Calculated properties

Within HSE06, a nanosheet of InGeS$_{3}$ is found to have a lattice constant a of 6.312 Å and a height between the outermost atoms of 3.359 Å.
Within r2SCAN, substitutional La on the Sr site (La$_\text{Sr}$) in intermetallic SrIrZn$_{2}$ (R3m, no. 160) (1 in 8) is found to have a lattice constant a of 4.359 Å, a lattice constant c of 15.99 Å, a mean distance from the doped site to its 11 nearest neighbours of 3.286 Å and a change in volume per atom of -0.713 %.
Substitutional Au on the Pt site (Au$_\text{Pt}$) (site 1 of 4) in cobalt platinum nickel silicide (CoPt$_{4}$Ni$_{3}$Si$_{8}$) (Pm, no. 6) (1 in 8) was studied in r2SCAN, where its lattice constant a equals 5.349 Å, its lattice constant b equals 3.472 Å, its lattice constant c equals 11.65 Å, its mean distance from the doped site to its 10 nearest neighbours equals 2.657 Å and its change in volume per atom equals 0.713 %.
Within r2SCAN, Ag substituting for Ir in MoIr2Al (P4/mmm) (1 in 16) is found to have a lattice constant a of 2.845 Å, a lattice constant c of 7.021 Å, a mean distance from the doped site to its 12 nearest neighbours of 2.776 Å and a change in volume per atom of 0.838 %.
Within r2SCAN, Ga2BP3 (Cm) is found to have a lattice constant a of 6.295 Å, a lattice constant b of 10.91 Å, a lattice constant c of 6.334 Å, a density of 3.932 g/cm³, a mean distance to the nearest neighbour of 2.131 Å and a β of the conventional cell of 109.2 °.
Within HSE06, Sc6TeO12 (R-3) is found to have a lattice constant a of 9.245 Å, a lattice constant c of 8.721 Å, a density of 4.548 g/cm³, a mean distance to the nearest neighbour of 1.991 Å and a shortest distance between two atoms of 1.915 Å. As measured, Sc6TeO12 (R-3) has a = 9.245, c = 8.734 Å (rhombohedral, 298 K, powder XRD).
Within PBEsol, iron platinum nitride (Fe$_{3}$PtN) (Pm$\bar{3}$m, no. 221) is found to have a lattice constant a of 3.797 Å. Measurements on it find a = 3.857 Å (cubic, 293 K).
Within r2SCAN, Rh2O3(II)-type ferric oxide (Pbcn, no. 60) is found to have a lattice constant a of 7.468 Å, a lattice constant b of 5.104 Å, a lattice constant c of 5.257 Å, a density of 5.293 g/cm³, a mean distance to the nearest neighbour of 1.979 Å and a shortest distance between two atoms of 1.978 Å. Measurements on Fe2O3 (hematite, R-3c) find a density of 5.2 g/cm³ (298 K).
As substituting for Pb in Sc3BPb (R-3m) (1 in 7) was studied in r2SCAN, where its lattice constant a equals 6.590 Å, its lattice constant c equals 8.073 Å, its mean distance from the doped site to its 12 nearest neighbours equals 3.275 Å and its change in volume per atom equals -1.080 %.
A thin film exposing the (110) face of strontium technetium oxide (SrTcO$_{3}$) (about 10 Å thick (on the ordered crystal's own axes)) was studied in PBEsol, where its lattice constant a equals 4.231 Å, its lattice constant b equals 6.897 Å, its mean distance to the nearest neighbour equals 1.971 Å and its height between the outermost atoms equals 9.153 Å.
Within HSE06, LiCN (lithium cyanide) (Pnma, no. 62) is found to have a lattice constant a of 8.621 Å, a lattice constant b of 3.695 Å and a lattice constant c of 6.709 Å. Experiment gives it a = 8.73, b = 3.73, c = 6.52 Å (diffraction, on the paper's own axes).
Substitutional Fe on the Ru site (Fe$_\text{Ru}$) in yttrium manganese ruthenium carbide (YMnRuC$_{2}$) (I$\bar{4}$m2, no. 119) (1 in 5) was studied in PBEsol, where its lattice constant a equals 3.585 Å, its lattice constant c equals 9.485 Å, its mean distance from the doped site to its 4 nearest neighbours equals 1.885 Å and its change in volume per atom equals -1.951 %.
Within r2SCAN, substitutional In on the Mg site (In$_\text{Mg}$) in ZnMgSi$_{2}$P$_{4}$ (I$\bar{4}$, no. 82) (1 in 5) is found to have a lattice constant a of 5.522 Å, a lattice constant c of 10.45 Å, a mean distance from the doped site to its 4 nearest neighbours of 2.534 Å and a change in volume per atom of 0.036 %.
Substitutional Ag on the Pd site (Ag$_\text{Pd}$) in scandium palladium silicide (Sc$_{5}$Pd$_{4}$Si$_{6}$) (Immm, no. 71) (25% Ag) was studied in r2SCAN, where its lattice constant a equals 3.997 Å, its lattice constant b equals 9.555 Å, its lattice constant c equals 13.20 Å, its mean distance from the doped site to its 11 nearest neighbours equals 2.854 Å and its change in volume per atom equals 1.234 %.
Within r2SCAN, Ti2Cr2C3 (C2/m) is found to have a lattice constant a of 10.12 Å, a lattice constant b of 2.970 Å, a lattice constant c of 5.085 Å, a density of 5.384 g/cm³, a mean distance to the nearest neighbour of 1.986 Å and a β of the conventional cell of 108.0 °.
Within r2SCAN, substitutional S on the N site (S$_\text{N}$) (next to 3 V and 3 W) in chromium vanadium tungsten nitride (CrV$_{2}$WN$_{4}$) (P$\bar{6}$m2, no. 187) (1 in 16) is found to have a lattice constant a of 2.797 Å, a lattice constant c of 10.77 Å, a mean distance from the doped site to its 6 nearest neighbours of 2.236 Å and a change in volume per atom of 3.160 %.